How well do first-principles methods describe C6H9N3O5S (Cc)?

Volume: measured: 10.01 Å³/atom (293 K, diffraction) | calculated: r²SCAN+rVV10 9.6 Å³/atom